PBEsol run on Ga1 In1 N5 Sc3 (space group Imm2) finished: volume = 11.1 Å3/atom
vdW-DF-cx run on Ir1 Nb2 Ta1 (space group P4₂/mmc) finished: DOS within ~0.2 eV of E_F = 0.624 states/eV per atom
PBEsol run on rhombohedral aluminium carbide (space group R3̄m), -2% biaxial strain parallel to (101̄0) finished: volume = 11.1 Å3/atom [measured: unstrained Al4C3 (R-3m): volume 11.42 Å³/atom (diffraction)]
HSE06 run on C4 V3 Zr1 (space group Pmm2) finished: lowest zone-centre optic mode frequency (negative when imaginary) = 129.3 1/cm
PBEsol run on Ag1 Ga1 Hg2 S4 (space group I4̄2m) finished: enthalpy of formation = -0.36 eV per atom
PBEsol+D3 run on Mg3 S4 Zn1 (space group P4̄3m) finished: theoretical bandgap energy = 2.74 eV
r2SCAN run on F2 H1 K3 (space group P3̄m1) finished: theoretical minimum direct energy gap = 4.931 eV
PET-OMAD-S (machine-learned potential) run on HgCd4SSe4 (space group Imm2) finished: bulk modulus B_0 = 53 GPa
r2SCAN+D3(BJ) run on Sr2Au2AsPO8 (space group Amm2) (remark: doubtful: it includes the strain energy of another functional's geometry) finished: enthalpy of formation = -1.94 eV per atom
r2SCAN run on Ge1 Pt4 Si1 (space group P4mm) finished: calculated density = 15.75 g/cm³, mean NN distance = 2.361 Å, cell length a = 3.830 Å, unit-cell edge length c = 6.332 Å, average distance from the Pt site to its first coordination shell = 2.765 Å
r2SCAN run on S1 Sn4 Sr2 Te5 (space group C2/m) (remark: doubtful) finished: n_avg (long-wavelength limit, mean over directions) = 4.388
HSE06 run on H1 Li1 O3 Sc2 (space group Immm) finished: theoretical minimum direct energy gap = 3.925 eV, direction-averaged hole mass m_h (harmonic mean) = 0.711 mₑ